First-principles data

- B4N3As in P3m1, No. 156, -1.2% (0001) biaxial strain: PET-MAD-S 1.6 (machine-learned potential) mean atomic volume 7.4 Å³/atom
- VPt in P4/mmm, No. 123, +1.5% (100) biaxial strain: DFT-HSE06 mean atomic volume 14.2 Å³/atom [experiment: unstrained VPt (P4/mmm): volume 14.08 Å³/atom (diffraction)]
- MgAu4Sn in F-43m, No. 216: DFT-PBEsol mean atomic volume 19.4 Å³/atom
- YScSi in P4/nmm: MACE-MPA-0 (machine-learned potential) mean atomic volume 22.7 Å³/atom
- Ti2Co3NiAl6 in I4mm, No. 107: DFT-PBEsol mean atomic volume 12.8 Å³/atom
- PtIr2CuAl4 in P4mm: DFT-r2SCAN mean atomic volume 13.5 Å³/atom
- ordered Cd0.5Hg0.5Se in Cm, No. 8, +1.5% (001) biaxial strain: DFT-r2SCAN mean atomic volume 29.5 Å³/atom
- ordered NbAs0.125P0.875 in Cmm2, No. 35, -0.8% (010) biaxial strain: DFT-r2SCAN mean atomic volume 16.0 Å³/atom
- Cs2MgCdP2 in P-4m2, No. 115: DFT-HSE06 mean atomic volume 30.0 Å³/atom
- ZrSc7As4 in I-42m: DFT-r2SCAN mean atomic volume 19.9 Å³/atom
- SnHgSe2 in Pmmn, No. 59: DFT (LDA) mean atomic volume 26.2 Å³/atom
- SrMgAu2Zn2 in P-3m1: OFR2 mean atomic volume 20.5 Å³/atom
- CuPt4 in I4/m, -0.8% biaxial strain in the (001) plane: PET-MAD-S 1.6 (machine-learned potential) mean atomic volume 14.6 Å³/atom
- NiCu2 in I4/mmm, No. 139, -1.6% axial strain in the [110] direction: PET-OMAD-S (machine-learned potential) mean atomic volume 10.9 Å³/atom
- Si7C in Amm2: SG4 mean atomic volume 17.1 Å³/atom
- TiTaCo2Si2 in Amm2, No. 38: r²SCAN+rVV10 mean atomic volume 12.9 Å³/atom
- Sc2FeRuIn2 in Amm2, No. 38: DFT (LDA) mean atomic volume 16.8 Å³/atom
- C2H3AgClN in P21/m, No. 11: PBEsol+D3 mean atomic volume 12.0 Å³/atom
- BaInO6I in P312: GAM mean atomic volume 16.7 Å³/atom
- PtAuSn4 in P4/mmm, No. 123: DFT-r2SCAN mean atomic volume 24.0 Å³/atom
- LiHgSeI in R3m: DFT-HSE06 mean atomic volume 30.8 Å³/atom
- ordered PbGe0.5Si0.5 in I212121, No. 24: PET-OMAD-S (machine-learned potential) mean atomic volume 30.2 Å³/atom
- Hf4Nb4ZnIn in Cmmm: r²SCAN+rVV10 mean atomic volume 19.4 Å³/atom
- YSc2C2 in P-3m1, No. 164: HISS mean atomic volume 18.4 Å³/atom
- GaAlAsSb in P3m1, -1.2% biaxial strain in the (0001) plane: mBEEF mean atomic volume 25.3 Å³/atom
- TaNi in P4/mmm: HISS mean atomic volume 13.9 Å³/atom
- Nb5Ag in Cmmm, No. 65: SG4 mean atomic volume 17.3 Å³/atom
- NiYSe in Amm2, No. 38: SevenNet-0 (machine-learned potential) mean atomic volume 18.2 Å³/atom
- CaSn2Sb in P4/mmm, No. 123, -4.5% (001) biaxial strain: DFT-PBEsol mean atomic volume 25.4 Å³/atom
- Ba2Cu3Ag in Cm, No. 8: SevenNet-0 (machine-learned potential) mean atomic volume 27.1 Å³/atom
- TiPtS2Se2 in P-3m1, No. 164, at a pressure of 6 GPa: r²SCAN+rVV10 mean atomic volume 18.3 Å³/atom
- NiVP2 in P63/mmc, No. 194: DFT-HSE06 mean atomic volume 12.5 Å³/atom